DFT results

| formula | symmetry | case | functional | remark | result | lab value |
|---|---|---|---|---|---|---|
| La<sub>3</sub>Pd<sub>4</sub>Ag<sub>4</sub> | Immm, no. 71 | - | SevenNet-0 (machine-learned potential) | - | volume 22.3 A^3/atom | - |
| Sc<sub>2</sub>BC<sub>2</sub> | I4/mmm, no. 139 | under biaxial strain of +1.5% in the (001) plane | DFT-r2SCAN | - | volume 12.2 A^3/atom | - |
| SrAg4Zn | P-6m2 | - | DFT-HSE06 | - | theoretical band-gap energy 0.00 eV | - |
| AgCdAlTe<sub>3</sub> | Cm, no. 8 | under biaxial strain of -0.8% in the (001) plane | MS2 | - | theoretical minimum direct band gap 0.807 eV | - |
| Y<sub>5</sub>Si<sub>3</sub> | P6<sub>3</sub>/mcm, no. 193 | same cell size and shape as Y<sub>5</sub>Ge<sub>3</sub> | DFT-PBEsol | - | theoretical band-gap energy 0.00 eV | unstrained Y5Si3 (P63/mcm): band gap = 0 eV (a metal, no gap) |
| montroydite (mercury(II) oxide) | - | under biaxial strain of -2.4% in the (010) plane | r2SCAN+D3(BJ) | - | electron effective mass 0.82 m_e | - |
| La<sub>6</sub>CoSn<sub>2</sub> | P-62m, no. 189 | - | r2SCAN+rVV10 | - | electronic DOS in a window of about ±0.2 eV centered on the Fermi energy 1.242 states/eV per atom | - |
| bismuth chromite | R3c, no. 161 | - | DFT-HSE06 | not the ground state | largest local spin magnetic moment μ<sub>spin</sub> 2.847 μ_B | BiCrO3 (C2/c): ordered moment = 2.55 μB (for Cr, by neutron diffraction) |
| MnFePd<sub>3</sub>Ni<sub>3</sub> | C2/m, no. 12 | - | DFT-PBEsol | - | volume 12.5 A^3/atom | - |
| BaZrN2 | I-42d | - | OFR2 | - | volume 19.0 A^3/atom | - |
| HfTi<sub>2</sub>S<sub>4</sub>Se<sub>2</sub> | P-3m1, no. 164 | - | DFT-PBEsol | - | electronic DOS in a window of about ±0.2 eV centered on the Fermi energy 0.190 states/eV per atom | - |
| Ta2NbGa2 | P4/mbm | - | DFT-r2SCAN | - | volume 16.5 A^3/atom | - |
| Ta<sub>5</sub>WRu<sub>6</sub> | Immm, no. 71 | - | WC | - | electronic DOS in a window of about ±0.4 eV centered on the Fermi energy 0.547 states/eV per atom | - |
| wurtzite-stannite Cu<sub>2</sub>HgSiS<sub>4</sub> | - | - | SevenNet-l3i5 (machine-learned potential) | - | formation energy per atom -0.40 eV per atom | - |
| BaHfAsPO<sub>8</sub> | Cm, no. 8 | +2.4% biaxial strain parallel to (100), zero out-of-plane strain | DFT-PBEsol | doubtful | electron effective mass 0.73 m_e | - |
| Pt<sub>2</sub>NiCu<sub>3</sub> | C2/m, no. 12 | - | DFT-HSE06 | - | formation energy per atom -0.14 eV per atom | - |